Calculated properties

* ordered NaTa0.5Nb0.5O3 [R-3], (11-20) surface, 8.3 Å thin film: WC ionization energy 6.19 eV
* TiMo3N2 [Imm2], (010) surface, 6.3 Å thin film: r2SCAN (remark: doubtful: it includes the strain energy of another functional's geometry) surface energy 2.00 J/m2
* zinc-blende Sn0.5Si0.5: PET-OMat-S (machine-learned potential) incompressibility 52 GPa
* β-germanium nitride [P63/m], neutral N-site vacancy (site 2 of 2), 28-site supercell: PBEsol (remark: doubtful: the moment doesn't fit the electron count, so bands are partly filled on this k-mesh) net magnetic moment of the simulation cell (spin only) 0.507 μ_B, maximum atom-resolved spin moment 0.024 μ_B
* TaMoSe4 [P-6m2], Fe dopant on a Ta site, on 1 of 4 sublattice sites: LAK (remark: doubtful) density of states within about 0.4 eV of the Fermi energy 0.165 states/eV per atom
* ordered Sn0.5Ge0.5C [P3m1], Ga dopant on a Ge site (site 2 of 2), on 1 of 8 sublattice sites: MACE-MPA-0 (machine-learned potential) substitution energy 0.23 eV
* ordered GaTe0.5Se0.5 [R3m]: PBE0@PBE calculated VBM–CBM gap 1.31 eV [measured: GaTe0.5Se0.5 (alloy, monoclinic, C2/m): band gap 1.8 eV (nanostructure, photoluminescence)]
* Li2HCl [R-3m], (11-20) surface, 11.6 Å film: PBE conduction band minimum below the vacuum level 1.79 eV
* rutile iridium oxide, (100) surface, 4.5 Å thin film: PBE surface energy 1.91 J/m2
* ordered Sc0.25In0.5Al0.25N [Cm]: PET-OMAD-S+D3(BJ) (machine-learned potential) wavenumber of the lowest-lying optical phonon at the Brillouin zone centre (negative if imaginary) 90.19 cm^-1
* GaN (gallium nitride): HSE06@PBE calculated VBM–CBM gap 3.21 eV [measured: band gap 3.39 eV (2H, direct)]
* NaFeAs [P4/nmm]: WC maximum atom-resolved spin moment 2.106 μ_B [measured: ordered moment 0.17 μB (for Fe)]
* CdZn3O4 [Amm2]: MACE-MPA-0 (machine-learned potential) incompressibility 104 GPa
* ordered SrHf0.25Ti0.25Zr0.5O3 [P4/m]: PBEsol+U (remark: doubtful) CBM effective mass 0.75 m₀
* ordered TlGaSeTe0.5S0.5 [Fmm2]: PBEsol (remark: doubtful: the gap is so narrow that the bands may be inverted) hole conductivity effective mass (directional harmonic mean) 0.378 m₀
* cubic Y2O3 [Ia-3], neutral Y vacancy (site 1 of 2), 40-atom cell: PBEsol net magnetic moment of the simulation cell (spin only) 3 μ_B, maximum atom-resolved spin moment 0.298 μ_B